First-principles data

When barium disilicide(110) (#141) (8.3 Å film) is calculated with PBE, the surface energy is 0.56 J/m2. We ran MACE-MPA-0 (machine-learned potential) on LaLuO3 (Pnma) and found that its formation energy is -3.74 eV/atom. We ran LAK on NaBiSeTe(11-20) (#160) (4.4 Å film) and found that its ionization potential is 5.00 eV. We ran PBEsol on BeCd<sub>4</sub>Se<sub>2</sub>Te<sub>3</sub>(010) (#8) (8.7 Å film) and found that its electron affinity is 3.90 eV. When sulfur (#221) is calculated with AM05, the volume is 16.4 Å³/atom. Experimentally, S (Fddd) has a volume of 26.15 Å³/atom (293 K, diffraction). We ran LDA on VSnSe<sub>4</sub> (#12) and found that its density of states within about 0.2 eV of the Fermi level is 0.601 states/eV per atom, its spin polarisation near the Fermi level is 31.93 % and its largest spin moment on one atom is 0.903 μB. When neutral He in an interstitial position in magnesium oxide (32-atom cell, O-rich) is calculated with r2SCAN+rVV10, the formation energy is 3.43 eV. When cadmium silicon arsenide(11-20) (#160) (8.2 Å film) is calculated with PBEsol, the mean distance to the nearest neighbour is 2.388 Å, the distance between the film's outermost nuclei is 7.472 Å and the shortest distance between two atoms is 2.266 Å. When the (010) facet of lautite (CuAsS) (5.6 Å film) is calculated with PBE (remark: doubtful: it includes the strain energy of another functional's geometry), the surface energy is 0.49 J/m2. We ran SevenNet-l3i5+D3(BJ) (machine-learned potential) on Al at the Sn position in SnSi<sub>5</sub>C<sub>6</sub> (#8) (1 in 4) and found that its substitution energy is -2.02 eV. We ran r2SCAN+rVV10 on Pb2HfTiO6 (P4/mmm) (remark: doubtful: it includes the strain energy of another functional's geometry) and found that its formation energy is -2.75 eV/atom. When Bi at the Si position (site 2 of 4) in GeSi<sub>4</sub>C<sub>5</sub> (#160) (1 in 16) is calculated with PBE, the lattice constant a is 3.163 Å, the lattice constant c is 38.77 Å, the mean distance from the doped site to its 4 nearest neighbours is 2.178 Å and the change in volume per atom is 3.363 %. We ran RPBE on CdHgS<sub>2</sub>(100) (#31) (6.2 Å film) and found that its electron affinity is 4.05 eV. We ran vdW-DF-cx on Pt at the Ru position in RuNiSi<sub>4</sub> (#123) (1 in 4) and found that its density of states within about 0.4 eV of the Fermi level is 0.281 states/eV per atom. We ran HSE06 on a sheet of Si4H and found that its theoretical smallest direct gap is 2.116 eV. When a sheet of tetradymite-type Sb2SeTe2 (R-3m) (2 layers) is calculated with PET-OMAD-S+D3(BJ) (machine-learned potential), the cleavage energy is 0.72 J/m2.